Computed values

rhombohedral selenium in R-3, 1.5 GPa | rev-vdW-DF2 | atomic volume: 24.2 Å3/atom; vs experimental value: Se (R-3) at ambient pressure: volume = 27.51 Å³/atom (diffraction)
pyrite-type palladium diselenide | hybrid DFT (HSE06) | atomic volume: 19.9 Å3/atom; vs experimental value: PdSe2 (Pbca): volume = 21.20 Å³/atom (diffraction)
ordered Ba0.5Sr0.5HfO3 in P4/mmm | r²SCAN+rVV10 | atomic volume: 14.0 Å3/atom
BaMg2LaCo in P4/mmm | DFT (PBEsol) | atomic volume: 27.4 Å3/atom
tellurium disulfide (TeS2) in P-3m1 | HSE06+D3(BJ) | atomic volume: 22.8 Å3/atom
ordered Cs2Zn0.5Cd0.5SbH in Pm, [001] axis strained uniaxially by +1% | PET-OMAD-S (machine-learned potential) | atomic volume: 36.0 Å3/atom
SrBi2O6 in P-31m | hybrid DFT (HSE06) | atomic volume: 16.0 Å3/atom; vs experimental value: volume = 15.77 Å³/atom (diffraction)
Hg3STe2 in P1 | DFT (r2SCAN) | atomic volume: 30.9 Å3/atom
Ti6N6TeS2 in P-31m | DFT (r2SCAN) | atomic volume: 12.9 Å3/atom
copper(I) dicyanamide (CuC2N3) in Cmcm, [001] axis strained uniaxially by +1% | rev-vdW-DF2 | atomic volume: 13.5 Å3/atom
magnesium telluride (MgTe) in F-43m, 4.5 GPa | hybrid DFT (HSE06) | atomic volume: 30.5 Å3/atom; vs experimental value: MgTe (P63mc) at ambient pressure: volume = 33.00 Å³/atom (diffraction)
AgNiS2 in P63/mmc, +2.25% biaxial strain parallel to (0001) | PET-OMat-S (machine-learned potential) | atomic volume: 18.5 Å3/atom
La4RhAg3 in Pmm2, -2.25% biaxial strain parallel to (100) | PET-OMat-S (machine-learned potential) | atomic volume: 27.5 Å3/atom
ordered InP0.25As0.75 in Amm2 | rSCAN | atomic volume: 27.6 Å3/atom
PtMoO4 in Pnc2 | DFT (PBEsol) | atomic volume: 11.3 Å3/atom
Cu2Al3 in P-3m1, +1.6% biaxial strain in the (10-10) plane | PET-OMat-S (machine-learned potential) | atomic volume: 15.1 Å3/atom
Mn2Cu9Sb in P4/mmm | DFT (PBEsol) | atomic volume: 12.7 Å3/atom
ordered W0.5Mo0.5IrNi2 in Amm2 | DFT (PBEsol) | atomic volume: 12.6 Å3/atom
LaScAl2O6 in Imm2, +0.8% biaxial strain parallel to (001) | DFT (PBEsol) | atomic volume: 10.3 Å3/atom
Hf2CS MAX phase in P63/mmc | DFT (r2SCAN) | atomic volume: 14.8 Å3/atom
Sr2RhZn in Amm2 | SevenNet-l3i5 (machine-learned potential) | atomic volume: 28.0 Å3/atom
C8H6Te2 in P21/c | rVV10 | atomic volume: 13.3 Å3/atom
TePCl in P3m1 | HSE06+D3 | atomic volume: 24.6 Å3/atom
BaAuSeF in P4/nmm | DFT (PBEsol) | atomic volume: 21.2 Å3/atom
Ba2CuNi3P8 in P-4m2, [110] axis strained uniaxially by -2.4% | DFT (PBEsol) | atomic volume: 17.3 Å3/atom
Ga2Se2Te in I41md, +0.75% biaxial strain parallel to (001) | SOGGA | atomic volume: 27.9 Å3/atom; vs experimental value: unstrained Ga2Se2Te (I41md): volume = 28.26 Å³/atom (diffraction)
Pb4SnS2Se3 in R-3m, +2% biaxial strain parallel to (0001) | DFT (r2SCAN) | atomic volume: 28.4 Å3/atom
Ag2B in P63/mmc | MACE-MPA-0 (machine-learned potential) | atomic volume: 14.9 Å3/atom
Nb2Ru5 in R-3m | DFT (PBEsol) | atomic volume: 14.5 Å3/atom
ordered MgSe0.125Te0.875 in Pmm2, [010] axis strained uniaxially by +1.5% | DFT (r2SCAN) | atomic volume: 32.9 Å3/atom
CuAgCdSiSe2Te2 in Ama2 | DFT (PBEsol) | atomic volume: 26.0 Å3/atom
terbium oxyselenide (Tb2O2Se) in I4/mmm | DFT (r2SCAN) | atomic volume: 17.8 Å3/atom